Computed values

orthorhombic Ba6HfSn3O14 [#38] | hybrid DFT (HSE06) | theoretical minimum direct band gap 4.370 eV
triclinic PSnF7 [#2] | evGW0@PBEsol | theoretical minimum direct band gap 8.291 eV
monoclinic C4H10F4GeS2 [#14] | GW (G₀W₀@r2SCAN) | theoretical minimum direct band gap 7.784 eV
tetragonal BaF2 [#129], -0.5% uniaxial strain along [110] | DD-r2SCANH+SOC | theoretical minimum direct band gap 11.25 eV; vs expt.: unstrained BaF2 (fluorite, Fm-3m): smallest direct gap 11.0 eV (single crystal, Γ15-Γ1 interband transition, above exciton peak, reflection spectra)
gamma-Bi2Sn2O7, +1% biaxial strain in the (110) plane | r2SCAN+D3(BJ) | theoretical minimum direct band gap 3.436 eV
rhombohedral MgHg2Zn2Se5 [#160], on the lattice of CdHg2Zn2Se5 | DFT (r2SCAN) | theoretical minimum direct band gap 0.357 eV
monoclinic HfZrMo4O16 [#12] | hybrid DFT (HSE06) | theoretical minimum direct band gap 4.274 eV
Ag2Sc2Te3Se [Pc] | hybrid DFT (HSE06) | theoretical minimum direct band gap 2.577 eV
monoclinic Bi2STe2 [#8] | HSE06@PBE | theoretical minimum direct band gap 0.920 eV; vs expt.: Bi2STe2 (R-3m): band gap 0.22 eV (polycrystal, from the Seebeck coefficient against temperature)
wurtzite CdS | optB86b-vdW | theoretical minimum direct band gap 1.054 eV; vs expt.: band gap 2.42 eV
cubic SrTiO3 | hybrid DFT (HSE06) | theoretical minimum direct band gap 3.723 eV; vs expt.: smallest direct gap 3.75 eV (perovskite, ellipsometry)
monoclinic Ba4Sr3MgGe4 [#6], on the lattice of Ba4Sr3MgSi4 | r2SCAN0 | theoretical minimum direct band gap 1.272 eV
C4Br2F6Te [C2/c] | rev-vdW-DF2 | theoretical minimum direct band gap 2.701 eV
tetragonal Hg2GeS4 [#121] | evGW0@r2SCAN | theoretical minimum direct band gap 2.260 eV | median ħω of optical transitions 6.239 eV
tetragonal ScSF [#129] | hybrid DFT (HSE06) | theoretical minimum direct band gap 1.641 eV | Voigt–Reuss–Hill shear modulus 61.68 GPa | aggregate Young's modulus Y (VRH) 159.4 GPa | C11 201.4 GPa | C12 101.4 GPa | C13 81.65 GPa
trigonal Be3Zn3S4Te2 [#156] | WC | theoretical minimum direct band gap 1.286 eV
trigonal Ga2TeSe [#164], at 2 GPa | HSE12s | theoretical minimum direct band gap 1.054 eV; vs expt.: GaTe0.5Se0.5 (alloy, monoclinic, C2/m): band gap 1.8 eV (nanostructure, photoluminescence)
tetragonal Cd2Hg2ZnSe5 [#119], -1% uniaxial strain along [001] | hybrid DFT (HSE06) | theoretical minimum direct band gap 0.804 eV | energy difference ΔE with respect to the unstrained lattice 0.294 meV atom⁻¹ | stress along the uniaxial loading direction (positive for tension) -0.288 GPa
triclinic C4H5I3O3 [#2], at 6 GPa | MS-PBEl | theoretical minimum direct band gap 1.865 eV
ZnHg2S2Se [C2] | hybrid DFT (HSE06) | theoretical minimum direct band gap 1.834 eV
tetragonal NaCuHgSiS4 [#82] | DFT (LDA) | theoretical minimum direct band gap 0.861 eV
monoclinic PbCd3S4 [#6] | hybrid DFT (HSE06) | theoretical minimum direct band gap 2.657 eV | direction-averaged hole mass m_h (harmonic mean) 0.808 m₀
CaIrO3-type Al2O3 [Cmcm], at 4.5 GPa | hybrid DFT (HSE06) | theoretical minimum direct band gap 6.755 eV; vs expt.: Al2O3 (R-3c) at ambient pressure: band gap 9.0 eV
monoclinic SrCa3Ge4O12 [#6] | PBEsol+D3 | theoretical minimum direct band gap 1.876 eV